Formula & Symmetry & Functional & Cell volume per atom [Å³/atom] & observed \\
\hline
CaPdCl6 & R-3 & r²SCAN+rVV10 & 24 & - \\
LaYIr3Pt & R-3m & r²SCAN & 19 & - \\
Ca3LuSb3 & No. 161 & r²SCAN+rVV10 & 29 & - \\
LaMg3N3 & No. 194 & r²SCAN & 14 & - \\
SrMn4Bi3Te2 & P-6m2 & r²SCAN & 27 & - \\
BaSO4 & No. 2 & r²SCAN & 14 & BaSO4 (Pnma): volume 14.44 Å³/atom (293 K, diffraction) \\
RbKPd & No. 216 & r²SCAN+rVV10 & 40 & - \\
Ca2CoMnO5 & No. 62 & r²SCAN+U & 12 & - \\
SiO2 & No. 5 & PBE & 13 & SiO2 (P3221): volume 12.56 Å³/atom (diffraction) \\
Cs2HgF4 & No. 139 & HSE06 & 23 & - \\
C2H7As & No. 2 & r²SCAN+D4 & 10 & - \\
Cs2CuCl4 & No. 62 & r²SCAN+rVV10 & 32 & volume 32.86 Å³/atom (diffraction) \\
ThMnNi4 & No. 51 & r²SCAN & 14 & - \\
ScP3O9 & No. 155 & r²SCAN & 18 & ScP3O9 (I-43d): volume 14.24 Å³/atom (diffraction) \\
Cr3B2O8 & No. 166 & PBE & 8 & - \\
CsLa2CuSe4 & No. 63 & PBE & 31 & volume 29.83 Å³/atom (diffraction) \\
AgSn2SbSe4 & C2/m & HSEsol & 25 & - \\
B2 NiSi & No. 221 & PBE & 11 & NiSi (Pnma): volume 12.15 Å³/atom (diffraction) \\
TlAuS2 & No. 12 & r²SCAN & 28 & - \\
CoNbBr6 & No. 1 & r²SCAN+U+rVV10 & 29 & - \\
Ho2Ir7 & No. 166 & PBE & 18 & - \\
TaBr2Cl3 & Pmmn & rev-vdW-DF2 & 33 & - \\
C40 CrSi2 & No. 180 & PBE & 12 & volume 12.02 Å³/atom (diffraction) \\
K2PdS2 & No. 71 & HSEsol & 23 & - \\
MnCr2O4 & Fd-3m & r²SCAN+U & 11 & volume 10.72 Å³/atom (diffraction) \\
Na3GdF6 & No. 14 & r²SCAN+rVV10 & 14 & - \\
LiIn3As2Se2 & No. 115 & r²SCAN & 27 & - \\
ZnMnO2 & No. 8 & r²SCAN+U & 13 & - \\
Mg2AgAu4Pb & No. 194 & r²SCAN & 20 & - \\
CoZnGe & No. 216 & r²SCAN & 14 & - \\
SrAgSF & No. 129 & HSE06 & 19 & - \\
Na2Cu6S5 & I-4m2 & r²SCAN & 16 & - \\